Calculated properties

## BaSrZr2O6 (I-42m)
DFT-HSE06 results
computed band-gap energy: 5.05 eV

## RbTbSe2 (R-3m)
DFT-HSE06 results
remark: 4f levels left out
computed band-gap energy: 2.67 eV

## EuNi₁₂B₆ (R3̄m)
DFT-r2SCAN results
mean atomic volume: 10.0 A^3/atom
experiment: volume = 10.27 Å³/atom (diffraction)

## ScCoH₆ (Fm3̄m)
DFT-r2SCAN results
formation energy: -0.05 eV atom⁻¹

## iron oxychloride (Pmmn), double counting: following, kelvin: 600
PBEsol+DMFT at 600 K results
magnetic-ion contribution to the states at the poorer edge of the DMFT gap (0 if there is no gap or a wide band sets it): 33 %

## Cu2MnO4 (P21/c)
DFT-r2SCAN results
mean atomic volume: 9.6 A^3/atom

## rock-salt RbCl (Fm-3m)
DD-r2SCANH with spin-orbit coupling results
computed band-gap energy: 8.67 eV
experiment: band gap = 8.5 eV (rock salt, mostly low-temperature values)

## Cs₂KMnO₄ (P2₁/m)
DFT-r2SCAN results
formation energy: -1.90 eV atom⁻¹